Calculations on Zr2LiS4 in No. 12 (-3.6% biaxial strain in the (100) plane, other dimensions held) with DFT (PBEsol) yield an average DOS within approximately ±0.2 eV of the Fermi level of 0.268 states/eV per atom, an E_strained − E_unstrained of 29.60 meV per atom and a mean biaxial stress (tension positive) of -7.263 GPa. Calculations on In2GaAlO6 in Cm (+1% biaxial strain in the (001) plane) with DFT (PBE) yield an E_strained − E_unstrained of 1.209 meV per atom and a mean biaxial stress (tension positive) of 1.629 GPa. With optB88-vdW, we obtain for 1T-platinum diselenide (+1.6% biaxial strain in the (0001) plane) (remark: doubtful: it relaxed to a cell whose proportions differ from the given one's by over 8%; without LO-TO splitting) a highest phonon wavenumber at q = 0 (without LO–TO splitting) of 211 cm⁻¹. With HSEsol, we obtain for SrNa2GeI6 in No. 123 (at 1.5 GPa) a calculated E_gap of 1.52 eV. With PET-OMat-S (machine-learned potential), we obtain for platinum digermanide (PtGe2) in No. 58 an enthalpy of formation of -0.35 eV per atom. Calculations on LuTiAl2O6 in P4/mmm (at 2.5 GPa) with DFT (PBE) yield a total magnetic moment per atom of 0.10 μB/atom. With DFT (PBE), we obtain for CSi7 in No. 6 an average distance from the C site to its 4 nearest neighbors of 2.025 angstrom. With PBE+D3(BJ), we obtain for Ge2S2SeTe in No. 156 an average DOS within approximately ±0.2 eV of the Fermi level of 0.449 states/eV per atom. Calculations on FeLi2Te2 in No. 115 (spins alternating (110) planes) with DFT (PBE) yield a total magnetic moment per atom of 0.00 μB/atom. With SevenNet-0 (machine-learned potential), we obtain for Cs2PtI6 in Fm-3m (+0.8% biaxial strain in the (111) plane) an E_strained − E_unstrained of 0.193 meV per atom and a mean biaxial stress (tension positive) of 0.088 GPa. Calculations on MnCl2 in C2/m (-1% biaxial strain in the (001) plane) with DFT (LDA) (remark: doubtful) yield a reciprocal of the direction-averaged inverse hole effective mass of 1.492 mₑ. Calculations on MnCu3F6 in No. 148 with DFT (r2SCAN) yield a largest local spin magnetic moment μ_spin of 4.620 Bohr magnetons. With DFT (PBE), we obtain for TaSnS2 in P63/mmc an enthalpy of formation of -0.86 eV per atom. Calculations on zinc oxide (ZnO) in No. 216 with SevenNet-l3i5 (machine-learned potential) yield a mean atomic volume of 12.4 A^3/atom. In experiments on ZnO (P63mc), the volume is 11.80 Å³/atom (diffraction). With DFT (PBEsol), we obtain for MnCs2Te2 in No. 72 (remark: doubtful) a reciprocal of the direction-averaged inverse hole effective mass of 1.460 mₑ. Calculations on Cu2InAlO4 in P-3m1 (on the lattice of Cu2GaAlO4) with DFT (PBEsol) yield an ε_∞ (isotropic average) of 5.849. With RPBE, we obtain for NaC8 in Fddd an enthalpy of formation of -0.07 eV per atom. With DFT (r2SCAN), we obtain for Pd6TlBBi in No. 174 an enthalpy of formation of -0.18 eV per atom. With PET-OMAD-S (machine-learned potential), we obtain for Ag2RbSbTe4 in No. 121 (remark: without LO-TO splitting) a highest phonon wavenumber at q = 0 (without LO–TO splitting) of 186 cm⁻¹. Calculations on NiSi in Fm-3m with LAK (remark: doubtful: it includes the strain energy of another functional's geometry) yield an enthalpy of formation of 0.28 eV per atom. In the lab, NiSi (Pnma) shows a formation enthalpy of -83.9 kJ/mol (298 K). With SevenNet-l3i5 (machine-learned potential), we obtain for rock-salt sodium hydride an enthalpy of formation of -0.18 eV per atom. In the lab, it shows a formation enthalpy of -56.3 kJ/mol (rock-salt, 298 K). Calculations on B2 ZnAg with DFT (PBE) yield an average DOS within approximately ±0.2 eV of the Fermi level of 0.241 states/eV per atom and a Fermi-surface average of v_F of 14.76 10⁵ m/s. Calculations on HgZn3S2Se2 in No. 25 with Stillinger-Weber (force field) yield a G_VRH of 29.99 GPa and a VRH Young's modulus of 79.51 GPa. With DFT (PBE), we obtain for ilmenite-type MnGeO3 in R-3 (+2% uniaxial strain along [0001], other dimensions held) a total magnetic moment per atom of 0.00 μB/atom. Calculations on NbBiPb2O6 in No. 38 with DFT (PBEsol) yield a calculated E_gap of 1.56 eV. Calculations on magnesium germanium arsenide (MgGeAs2) in No. 33 with DFT (r2SCAN) yield a crystallographic density D_x of 4.141 g/cm³, an average nearest-neighbor distance ⟨d_NN⟩ of 2.469 angstrom, an a-axis lattice constant of 7.017 angstrom, a lattice constant b of 8.380 angstrom, a lattice parameter c of 6.732 angstrom and an average distance from the As site to its 4 nearest neighbors of 2.528 angstrom. Calculations on AuCu2I3 in P3m1 (+2.4% uniaxial strain along [11-20]) with DFT (PBEsol) yield a calculated direct gap E_g,dir of 0.488 eV. With DFT (PBE), we obtain for marcasite-type RuP2 in Pnnm an effective mass of electrons of 0.66 mₑ. With rev-vdW-DF2, we obtain for PdAuSn8 in C222 (-2.25% biaxial strain in the (001) plane) a calculated E_gap of 0.00 eV. Calculations on Cd2Cu3Co3N2 in No. 115 (+2.4% biaxial strain in the (001) plane) with HSE03 yield a calculated E_gap of 0.00 eV. Calculations on NiCoPt6Si8 in No. 8 (+3% biaxial strain in the (001) plane) with DFT (PBEsol) (remark: doubtful) yield an E_strained − E_unstrained of 23.22 meV per atom. With PBE+D4, we obtain for CsCl-type LiAu an average DOS within approximately ±0.2 eV of the Fermi level of 0.245 states/eV per atom, an elastic stiffness constant C11 of 67.68 GPa, an elastic stiffness constant C12 of 69.39 GPa and an elastic stiffness constant C44 of 48.08 GPa.